Calculated properties

Within r2SCAN, Ni11Pd6Au4 (C2/m) is found to have an energy of formation of 0.1 eV/atom.
Within r2SCAN, monoclinic InGa(PO4)2 (C2/m) is found to have a computed least direct gap of 3.85 eV.
Measurements on Rb2GeO3 (P21/c) find a volume of 19.72 Å³/atom (diffraction). orthorhombic Rb2GeO3 (Cmc21) was studied in r2SCAN, where its volume equals 20 Å³/atom.
Within r2SCAN, tetragonal CuAlSi2P4 (I-4) is found to have an energy of formation of -0.4 eV/atom.